Calculated properties

| Formula | Symmetry | Case | Theory | Remark | Result | expt. |
|---|---|---|---|---|---|---|
| Sr₂FeWO₆ (SFWO) | No. 225 | magnetic ordering: ferromagnetic | LDA+U | - | electronic DOS in a window of about ±0.4 eV centered on the Fermi energy 0.163 states/eV per atom; spin polarization near E_F -89.32 %; largest on-site spin moment 3.913 μ_B | Sr2FeWO6 (P21/c): ordered moment 3.86 μB (for Fe, 10 K, neutron powder diffraction) |
| LaRu₁₂B₆ | No. 166 | - | hybrid DFT (HSE06) | - | electronic DOS in a window of about ±0.4 eV centered on the Fermi energy 0.508 states/eV per atom | - |
| ordered Hf₂NiAs₀.₇₅P₀.₂₅ | No. 8 | +0.75% equibiaxial strain in (001) | DFT (r2SCAN) | - | electronic DOS in a window of about ±0.4 eV centered on the Fermi energy 0.596 states/eV per atom; strain energy per atom 1.852 meV/atom; mean biaxial stress (tension positive) 2.227 GPa | - |
| Ru₂VO₆ | No. 65 | - | HSEsol | - | electronic DOS in a window of about ±0.4 eV centered on the Fermi energy 0.232 states/eV per atom | - |
| ZrTiSi | No. 62 | lattice parameters set to ZrNiSi values | SOGGA | - | electronic DOS in a window of about ±0.4 eV centered on the Fermi energy 0.848 states/eV per atom | - |
| MnFe₈Pd₂Ni | No. 25 | - | DFT (PBEsol) | doubtful | electronic DOS in a window of about ±0.4 eV centered on the Fermi energy 1.121 states/eV per atom; spin polarization near E_F -21.52 %; largest on-site spin moment 2.655 μ_B | - |
| FeZn6Ga6 | C2/m | - | TPSS | - | electronic DOS in a window of about ±0.4 eV centered on the Fermi energy 0.418 states/eV per atom; spin polarization near E_F -20.01 %; largest on-site spin moment 1.249 μ_B | - |
| Ti₂V₆C₄AsP₃ | No. 8 | - | vdW-DF3-opt1 | - | electronic DOS in a window of about ±0.4 eV centered on the Fermi energy 0.417 states/eV per atom | - |
| GdLa₃O | No. 123 | - | PBEsol+U | - | electronic DOS in a window of about ±0.4 eV centered on the Fermi energy 0.965 states/eV per atom; largest on-site spin moment 7.083 μ_B | - |
| Sr₃PbSn₂O₉ | No. 164 | - | DFT-LDA | - | electronic DOS in a window of about ±0.4 eV centered on the Fermi energy 0.233 states/eV per atom | - |
| ZrMn₆GaGe₅ | No. 187 | - | vdW-DF-cx | - | electronic DOS in a window of about ±0.4 eV centered on the Fermi energy 0.646 states/eV per atom; spin polarization near E_F 24.75 %; largest on-site spin moment 1.973 μ_B | - |
| W₂CoRh | No. 1 | - | hybrid DFT (HSE06) | - | electronic DOS in a window of about ±0.4 eV centered on the Fermi energy 0.641 states/eV per atom | - |
| ReSSe | No. 6 | lattice parameters set to WSSe values | rev-vdW-DF2 | - | electronic DOS in a window of about ±0.4 eV centered on the Fermi energy 0.442 states/eV per atom | - |
| TaVB₄ | No. 51 | - | DFT (PBEsol) | - | electronic DOS in a window of about ±0.4 eV centered on the Fermi energy 0.395 states/eV per atom; VRH shear modulus G 229.9 GPa; Young's modulus (Voigt–Reuss–Hill average) 551.6 GPa; Poisson's ratio (Voigt–Reuss–Hill average) 0.200; longitudinal wave speed c_L in a polycrystal 8.230 km/s; shear sound speed (polycrystalline) 5.042 km/s | - |
| NbP (niobium monophosphide) | No. 62 | - | DFT-LDA | - | electronic DOS in a window of about ±0.4 eV centered on the Fermi energy 0.513 states/eV per atom | - |
| Pt₃Ni₂CuAl₆ | No. 65 | -0.75% equibiaxial strain in (001) | AM05 | - | electronic DOS in a window of about ±0.4 eV centered on the Fermi energy 0.357 states/eV per atom | - |